Compound & Symmetry & System & Theory & Average volume per atom [Å³/atom] & lab value \\
\hline
TiSn$_2$O$_4$ & P4$_2$/mbc, #135 & - & DFT (PBEsol) & 15 & - \\
Mg$_2$ZrO$_4$ & C2/m, #12 & - & r2SCAN meta-GGA & 13 & - \\
MoSi2-type Zr$_2$Pd & - & - & r2SCAN meta-GGA & 20 & volume = 19.87 Å³/atom (diffraction) \\
FeB-type HfSi & Pnma & - & DFT (PBEsol) & 17 & volume = 16.97 Å³/atom (diffraction) \\
Li$_2$Cd$_2$O$_3$ & R-3m, #166 & - & r2SCAN meta-GGA & 11 & - \\
NbNi2Ir & Cmcm & - & r2SCAN meta-GGA & 13 & - \\
SrP$_3$ & C2/m, #12 & - & r2SCAN+rVV10 & 22 & - \\
Rh$_{31}$Cu & Pm-3m, #221 & without spin polarization & r2SCAN meta-GGA & 14 & - \\
La$_2$Pd$_2$In & P4/mbm, #127 & - & r2SCAN+rVV10 & 24 & - \\
RbY$_3$O$_5$ & Pnma, #62 & - & r2SCAN meta-GGA & 17 & - \\
In$_{11}$TiMo$_{12}$O$_{48}$ & P1, #1 & - & r2SCAN+U & 12 & - \\
Ti$_3$V$_2$N$_3$ & I4/mmm, #139 & - & r2SCAN meta-GGA & 11 & - \\
Hf$_2$CAs & P6$_3$/mmc, #194 & - & r2SCAN meta-GGA & 16 & - \\
NbRh$_2$ & Cmmm, #65 & - & r2SCAN meta-GGA & 15 & - \\
Y4CuTe3 & Cmmm & - & r2SCAN meta-GGA & 28 & - \\
ScNi2Ge3 & I4/mmm & - & r2SCAN meta-GGA & 15 & - \\
BPS$_4$ & I222, #23 & - & r2SCAN+rVV10 & 22 & volume = 22.15 Å³/atom (diffraction) \\
Ca$_2$MnF$_6$ & I4/mmm, #139 & - & r2SCAN+U & 13 & - \\
ZrTiMn$_4$ & C2/m, #12 & - & r2SCAN meta-GGA & 15 & - \\
CaCl2-type CaBr$_2$ & Pnnm, #58 & - & r2SCAN+rVV10 & 32 & volume = 32.74 Å³/atom (diffraction) \\
Cs$_3$GaO$_3$ & C2/m, #12 & - & DFT (PBEsol) & 23 & - \\
CsFeSiO4 & Pna21 & - & r2SCAN+U & 17 & - \\
Sm$_2$Mo$_2$C$_3$ & P2$_1$/c, #14 & - & r2SCAN meta-GGA & 15 & - \\
Y$_3$GaO & Pnma, #62 & - & r2SCAN meta-GGA & 21 & - \\
CuZr4S8 & P3m1 & - & r2SCAN meta-GGA & 22 & - \\
Dy$_5$Si$_2$BO$_{13}$ & Pm, #6 & - & r2SCAN meta-GGA & 12 & - \\
AgBiI4 & Imma & - & optB86b-vdW & 38 & - \\
Cs$_{24}$Pr$_8$ScSb$_{15}$O$_{48}$ & P3m1, #156 & - & r2SCAN meta-GGA & 23 & - \\
Ta$_4$BS$_5$ & C2/m, #12 & - & r2SCAN meta-GGA & 18 & - \\
SrIr & Cmcm & - & r2SCAN meta-GGA & 28 & - \\
Nd$_2$Ni$_{11}$BeGe$_8$ & Amm2, #38 & without spin polarization & r2SCAN meta-GGA & 14 & - \\
V2B3 & Cmcm & - & r2SCAN+rVV10 & 8 & volume = 8.41 Å³/atom (diffraction) \\